First-principles data

S1 Se1 V1 in P3m1; PBE+D3(BJ); ΔE_f -0.8 eV atom⁻¹
BN in Fmm2, sheet, 3 layers; HSE06@PBE; calculated E_gap 5.1 eV; vs experimental value: BN (hexagonal, trilayer, P63/mmc): band gap = 6.2 eV (few layers, doped, 3 layers, 4.7 K, scanning tunnelling spectroscopy)